Simulation summary

LiCuZr4S8 (F-43m); PBEsol; ΔH_f -1.51 eV atom⁻¹
bronze-phase titanium dioxide, -2% biaxial strain in the (001) plane; PBEsol; strain energy 11.54 meV/atom; ⟨σ_∥⟩ (tension positive) -7.557 GPa
W2As3 (C2/m, monoclinic), +1.6% uniaxial strain along [100], other dimensions held; r2SCAN+rVV10; electronic DOS in a window of about ±0.2 eV centered on the Fermi energy 0.351 states/eV per atom
SiCO4 (C2, monoclinic); LAK; calculated band gap 5.53 eV
Mg4SSe2Te (Amm2); PBE+D3(BJ); calculated E_g (direct) 1.858 eV
MgZnGe2O6 (R3); PBEsol; calculated band gap 2.96 eV
wurtzite GaAs (P63mc); WC; volume per atom 23.0 Å3/atom; vs lab value: GaAs (F-43m): volume = 22.59 Å³/atom (diffraction)
ZnGaAlO4 (R3m, rhombohedral); PET-OMat-S (machine-learned potential); volume per atom 10.7 Å3/atom
NbTi2W3N6 (P3m1, trigonal); r²SCAN (remark: doubtful); mean Nb-site bond distance (CN = 6) 2.235 Å
TaSn2S6 (P-3m1, trigonal), on the lattice of TaSn2Se6; LDA; calculated band gap 0.00 eV
Cs2LiInBr6 (P4/mmm, tetragonal), P4/mmm order with 67% unlike pairs; PBE; density 4.132 g/cc; mean NN distance 2.962 Å
Zr4Se3S5 (Cm, monoclinic); LDA (remark: doubtful: the gap is so narrow that the bands may be inverted); average electron effective mass 0.48 m_0
B5NP4 (R3m, rhombohedral); PBE; density 2.993 g/cc; mean NN distance 1.850 Å; unit-cell parameter a 3.115 Å; unit-cell parameter c 38.01 Å; average B-site bond length (first coordination sphere) 1.901 Å
HfTi4N5 (R-3m, rhombohedral), -1% biaxial strain in the (0001) plane; GFN1-xTB (tight binding); strain energy 1.968 meV/atom; ⟨σ_∥⟩ (tension positive) -4.402 GPa
TaNbC2 (P4/mmm, tetragonal), +1.5% uniaxial strain along [110], other dimensions held; PET-OMat-S (machine-learned potential); strain energy 4.576 meV/atom; longitudinal stress in uniaxial tension (+) or compression (−) 8.366 GPa
CrFePt2Cd2 (R3m, rhombohedral); PBE (remark: not the ground state); net spin moment 1.24 Bohr magnetons per atom
In2PAs (P-4m2); LDA; lowest optical phonon frequency at Γ (imaginary shown as negative) 55.99 cm-1
LiFeS2 (P-3m1, trigonal), +5.4% shear strain between [0001] and [1-100]; PBEsol; electronic DOS in a window of about ±0.2 eV centered on the Fermi energy 0.846 states/eV per atom; average electron speed at the Fermi level 1.361 10⁵ m/s; DOS spin polarization near E_F -88.65 %; maximum spin magnetic moment on a single atom 0.860 μ_B
TaAs (tantalum arsenide) (Fm-3m, cubic); r²SCAN; electronic DOS in a window of about ±0.2 eV centered on the Fermi energy 0.766 states/eV per atom; average electron speed at the Fermi level 6.500 10⁵ m/s; structural energy difference relative to the I41md form 594.0 meV/atom
Ge5S3Se7 (Cm, monoclinic); rev-vdW-DF2; electronic DOS in a window of about ±0.4 eV centered on the Fermi energy 0.273 states/eV per atom
SnSe (tin selenide), isolated sheet; revPBE (remark: doubtful); average electron effective mass 0.17 m_0
α-sodium hydroxide (Cmcm, orthorhombic), -1.5% uniaxial strain along [010]; HSE06@PBE; calculated E_g (direct) 4.625 eV
CdZnO2 (P3m1, trigonal), -1.5% biaxial strain in the (0001) plane; HSE06; calculated E_g (direct) 1.429 eV
α-quartz silica; PET-OMAD-S (machine-learned potential); volume per atom 12.9 Å3/atom; vs lab value: volume = 12.58 Å³/atom (298 K, diffraction)